First-principles data

According to HSE, LaTi2Ga2 (space group I4/mmm) (remark: doubtful; without LO-TO splitting) has an ω$_{max}$(Γ) of 225 cm⁻¹.

At the GGA-PBEsol level, LaLuScAu$_3$ (space group I4/mmm, No. 139) (remark: without LO-TO splitting) shows an ω$_{max}$(Γ) of 187 cm⁻¹.

According to Stillinger-Weber (force field), cadmium(II) sulfide (space group R3m, No. 160) (ε$_{biax}$ = +1.5% in the (0001) plane) (remark: without LO-TO splitting) has an ω$_{max}$(Γ) of 376 cm⁻¹. Measurements on CdS (F-43m) find a highest zone-centre phonon of 246 cm⁻¹ (film, 4.1 nm, 100 K, in situ resonant Raman).

According to GGA-PBEsol, SrPb$_5$Te$_6$ (space group C2/m, No. 12) (in the unit cell of SrCa$_5$Te$_6$) (remark: without LO-TO splitting) has an ω$_{max}$(Γ) of 142 cm⁻¹.

According to r²SCAN+D3(BJ), TiWS$_2$Te$_2$ (space group P3m1, No. 156) (remark: without LO-TO splitting) has an ω$_{max}$(Γ) of 399 cm⁻¹.

According to GGA-PBEsol, chalcopyrite beryllium silicon nitride (space group I$\bar{4}$2d, No. 122) (ε$_{biax}$ = +1% in the (110) plane) (remark: without LO-TO splitting) has an ω$_{max}$(Γ) of 870 cm⁻¹.

At the DFT-LDA level, iron monoboride (space group P$\bar{6}$m2, No. 187) (remark: without LO-TO splitting) shows an ω$_{max}$(Γ) of 666 cm⁻¹.

At the r²SCAN level, MnGaGe (space group P4/nmm) (remark: without LO-TO splitting) shows an ω$_{max}$(Γ) of 256 cm⁻¹.

According to PET-MAD-S 1.6 (machine-learned potential), TiGe (space group Pnma, No. 62) (in the unit cell of ZrGe) (remark: without LO-TO splitting) has an ω$_{max}$(Γ) of 213 cm⁻¹.

At the HSE level, MnAlSi (space group I4mm, No. 107) (remark: without LO-TO splitting) shows an ω$_{max}$(Γ) of 527 cm⁻¹.

According to HSE, HfTiZnIn (space group P4mm, No. 99) (remark: without LO-TO splitting) has an ω$_{max}$(Γ) of 219 cm⁻¹.

At the MACE-MPA-0 (machine-learned potential) level, MnRuBi$_4$ (space group P2/m, No. 10) (remark: not the ground state; without LO-TO splitting) shows an ω$_{max}$(Γ) of 182 cm⁻¹.

According to PBE0, ordered Sc$_{0.6}$In$_{0.2}$Al$_{0.2}$N (space group Imm2, No. 44) (remark: without LO-TO splitting) has an ω$_{max}$(Γ) of 711 cm⁻¹.

According to GGA-PBEsol, CdAl4P4Se (space group R3m) (remark: without LO-TO splitting) has an ω$_{max}$(Γ) of 450 cm⁻¹.

At the r²SCAN level, MgV2O6 (space group C2/m) (-3.6% uniaxial strain along [100]) (remark: doubtful: a label or description may not fit the structure that was computed; without LO-TO splitting) shows an ω$_{max}$(Γ) of 1008 cm⁻¹. In the lab, unstrained MgV2O6 (C2/m) shows a highest zone-centre phonon of 925 cm⁻¹ (powder, Raman).

According to HSEsol, Ta4GaC2P (space group P-6m2) (remark: without LO-TO splitting) has an ω$_{max}$(Γ) of 686 cm⁻¹.

According to GGA-PBEsol, ordered In$_{1.25}$Ga$_{0.25}$Al$_{0.5}$O$_3$ (space group P1, No. 1) (ε$_{biax}$ = +2% in the (100) plane) (remark: without LO-TO splitting) has an ω$_{max}$(Γ) of 686 cm⁻¹.

At the PET-OMat-S (machine-learned potential) level, La$_2$FeSn (space group R3m, No. 160) (remark: not the ground state; without LO-TO splitting) shows an ω$_{max}$(Γ) of 197 cm⁻¹.

At the r²SCAN level, Mn3Pb (space group Fm-3m) (remark: not the ground state; without LO-TO splitting) shows an ω$_{max}$(Γ) of 171 cm⁻¹.

According to rev-vdW-DF2, dihafnium silicide (space group I4/mcm, No. 140) (remark: without LO-TO splitting) has an ω$_{max}$(Γ) of 339 cm⁻¹.

According to PET-OMat-S (machine-learned potential), ordered CuInTe$_{1.5}$S$_{0.5}$ (space group C2, No. 5) (remark: without LO-TO splitting) has an ω$_{max}$(Γ) of 264 cm⁻¹.

At the GGA-PBEsol level, ordered Pt$_2$Si$_{0.5}$Ge$_{0.5}$ (space group Imma, No. 74) (remark: without LO-TO splitting) shows an ω$_{max}$(Γ) of 448 cm⁻¹.

At the HSE level, In$_3$Bi$_2$ (space group P$\bar{3}$m1, No. 164) (remark: without LO-TO splitting) shows an ω$_{max}$(Γ) of 106 cm⁻¹.

According to r²SCAN+D3(BJ), α-beryllium chloride (space group Ibam, No. 72) (remark: without LO-TO splitting) has an ω$_{max}$(Γ) of 693 cm⁻¹.